## BiLaO2Te (I4mm)
DFT (r2SCAN) results
hole effective mass m_h* harmonically averaged over directions: 0.606 m₀

## ordered In0.75Al0.25P (P-4m2)
PET-OMat-S (machine-learned potential) results
ΔE_f: -0.32 eV/atom

## ZnAgTi (P-6m2), at the lattice parameters of HfAgZn
LAK results
calculated bandgap: 0.00 eV

## wurtzite CdTe (P63mc), at 8 GPa
hybrid DFT (HSE06) results
calculated smallest direct gap: 2.053 eV
observed: CdTe (P63mc): band gap = 1.47 eV (film, UV-Vis absorption)

## Ti2O (P42/mnm)
hybrid DFT (HSE06) results
remark: doubtful: it includes the strain energy of another functional's geometry
ΔE_f: -1.84 eV/atom

## ordered Fe2Pt2Al0.5Ga0.5 (P2/m)
optB86b-vdW results
calculated bandgap: 0.00 eV

## Fe2MnTi3 (P4/mmm), under 8 GPa
SCAN results
total magnetic moment per atom: 0.08 μ_B/atom

## CuAg2AsSe4 (I-4)
rev-vdW-DF2 results
remark: doubtful: it includes the strain energy of another functional's geometry
ΔE_f: -0.04 eV/atom